DFT results

In the lab, CaMoO4 (I41/a) shows a C33 of 126.5 GPa (single crystal), a C44 of 36.9 GPa (single crystal, 293 K) and a C66 of 46.1 GPa (single crystal, 293 K). When scheelite-type CaMoO4 (I41/a) is calculated with vdW-DF3-opt2, the elastic tensor component C33 is 129 GPa, the elastic tensor component C44 is 35.6 GPa and the elastic tensor component C66 is 43.9 GPa.

When LaNi5 (P6/mmm) is measured, the formation enthalpy is -0.2726 eV/atom (298 K, direct reaction calorimetry). We ran B3LYP on CaCu5-type lanthanum pentanickel and found that its formation enthalpy is -0.37 eV atom⁻¹.

Experimentally, Na1 Sb1 (P21/c) has a formation enthalpy of -66.2 kJ/mol (at 298 K). When monoclinic Na1 Sb1 (P2₁/c) is calculated with rVV10, the formation enthalpy is -0.34 eV atom⁻¹.

In the lab, SrBi2Nb2O9 (Cmc21) shows a band gap of 3.43 eV (orthorhombic). We ran DFT-r2SCAN on orthorhombic SrBi₂Nb₂O₉ (strontium bismuth niobium oxide) (Cmc2₁) and found that its calculated bandgap energy is 2.80 eV.

When triclinic In1 P2 Se6 Tl1 (P1̄) (on the r2SCAN+rVV10 structure) is calculated with TASK, the calculated bandgap energy is 2.30 eV.

In the lab, ScIr (Pm-3m) shows a volume of 16.48 Å³/atom (diffraction). We ran vdW-DF2 on CsCl-type ScIr and found that its atomic volume is 18.0 Å³/atom.

When gamma-trigermanium tetranitride (Fd3̄m) is calculated with HSE06+D3, the calculated smallest valence-to-conduction band separation at the same k-point is 3.63 eV.

Experiment gives Al1 N3 Ti4 (P63/mmc) a highest zone-centre phonon of 596 cm⁻¹ (highest Raman-active mode, E1g, Raman spectroscopy). We ran r2SCAN-L on hexagonal Al1 N3 Ti4 (P6₃/mmc) (remark: without LO-TO splitting) and found that its top zone-centre optical mode is 605 1/cm.

We ran vdW-DF2 on hexagonal lutetium manganite (P6₃cm) and found that its formation enthalpy is -2.99 eV atom⁻¹.

When BiMn2O5 (Pbam) is calculated with BEEF-vdW, the spin moment at the Mn site is 3.12 Bohr magnetons.

In experiments on K2ReH9 (P-62m), a = 9.607, c = 5.508 Å (diffraction). When K2ReH9 (P-62m) is calculated with vdW-DF-cx, the lattice parameter a is 9.468 Å and the c lattice constant is 5.506 Å.

When NbC (Fm-3m) is measured, the formation enthalpy is -138.1 kJ/mol, or -0.7157 eV/atom (cubic, 298 K). We ran r2SCAN+D4 on B1 columbium carbide and found that its formation enthalpy is -0.67 eV atom⁻¹.

When tetragonal IrO₂ (iridium(IV) oxide) (P4₂/mnm) is calculated with B3LYP, the spin moment at the Ir site is 0.11 Bohr magnetons.

We ran BEEF-vdW on Ni2NbAl (Fm-3m) and found that its formation enthalpy is -0.44 eV atom⁻¹.

When cubic Ag₂MoO₄ (silver orthomolybdate) (Fd3̄m) is calculated with DFT-PBEsol, the NAC-corrected ω_max at Γ is 838 1/cm.

Experimentally, Ag1 Ti2 (I4/mmm) has a formation enthalpy of -6.901 kJ/mol (powder, direct synthesis calorimetry). We ran r2SCAN+D4 on tetragonal Ag1 Ti2 (I4/mmm) and found that its formation enthalpy is -0.04 eV atom⁻¹.

When Cd3As2 (I41/acd) is measured, a = 12.67, c = 25.48 Å (α, body-centered tetragonal, single crystal, X-ray Weissenberg photographs). When Cd3As2 (I41/acd) is calculated with DFT-r2SCAN, the lattice parameter a is 12.722 Å and the c lattice constant is 25.621 Å.

When EuO (Fm-3m) is measured, the C44 is 54 GPa (ultrasonic velocity). We ran revPBE on rocksalt europous oxide and found that its elastic tensor component C33 is 174 GPa, its elastic tensor component C44 is 54.4 GPa and its elastic tensor component C66 is 54.4 GPa.

As measured, BaI2 (Pnma) has a volume of 42.18 Å³/atom (diffraction). When orthorhombic BaI2 (Pnma) is calculated with PET-OMat (a learned potential that was trained on PBE), at its own relaxed structure and not DFT's, the atomic volume is 44.4 Å³/atom.

We ran PBE+D3 on hexagonal Cr₂GaC (chromium gallium carbide) (P6₃/mmc) and found that its atomic volume is 10.9 Å³/atom.

We ran revPBE+D3 on CuSiO3·H2O (R-3) and found that its bulk modulus is 87 GPa.

When tetragonal ZrSiS (zirconium silicon sulfide) (P4/nmm) is calculated with rVV10, the formation enthalpy is -1.20 eV atom⁻¹.

As measured, CuInSe2 (I-42d) has a shear modulus of 21.81 GPa (polycrystal, 295 K, from pulse-echo speeds of sound), a Young's modulus of 68.8 GPa (chalcopyrite, ultrasound) and a Poisson's ratio of 0.35 (polycrystal, 295 K, from pulse-echo speeds of sound). We ran DFT-HSE06 on α-copper indium selenide and found that its isotropic shear modulus is 23.7 GPa, its polycrystalline Young's modulus E is 62.4 GPa, its ν (polycrystalline) is 0.318, its elastic tensor component C11 is 75.1 GPa, its elastic tensor component C12 is 47.0 GPa and its elastic tensor component C13 is 47.9 GPa.

We ran BLYP on orthorhombic Se4 Sn2 Sr1 (Fdd2) (remark: it relaxed far from the starting structure) and found that its formation enthalpy is -0.84 eV atom⁻¹.

When half-Heusler hafnium nickel stannide is calculated with DFT (LDA), the bulk modulus is 150 GPa.

We ran r2SCAN0 on tetragonal Ag2 Gd1 (I4/mmm) and found that its formation enthalpy is -0.24 eV atom⁻¹.

When EuB6 (Pm-3m) is measured, the volume is 10.51 Å³/atom (diffraction). When EuB6 (Pm-3m) is calculated with r2SCANh, the atomic volume is 10.3 Å³/atom.

Experiment gives LiBr (Fm-3m) a band gap of 7.6 eV. We ran DFT-PBE on rocksalt lithium bromide and found that its calculated smallest valence-to-conduction band separation at the same k-point is 4.90 eV.

In the lab, YbB6 (Pm-3m) shows a Debye temperature of 763 K. When cubic YbB₆ (ytterbium hexaboride) (Pm3̄m) is calculated with DFT-PBEsol, the longitudinal sound speed is 6.80 km s⁻¹, the transverse elastic wave velocity is 3.73 km s⁻¹ and the θ_Debye is 517 K.

In experiments on CdTeO3 (amorphous), the formation enthalpy is -618 kJ/mol. We ran SCAN on beta-cadmium tellurite (Pnma) and found that its formation enthalpy is -1.25 eV atom⁻¹.

Experiment gives BaTiO3 (Pm-3m) a bulk modulus of 200 GPa (cubic perovskite). We ran r2SCAN+rVV10 on cubic barium metatitanate (Pm3̄m) and found that its bulk modulus is 186 GPa.

As measured, ScCu (Pm-3m) has a volume of 17.26 Å³/atom (diffraction). When CsCl-type ScCu is calculated with optB86b-vdW, the atomic volume is 16.8 Å³/atom.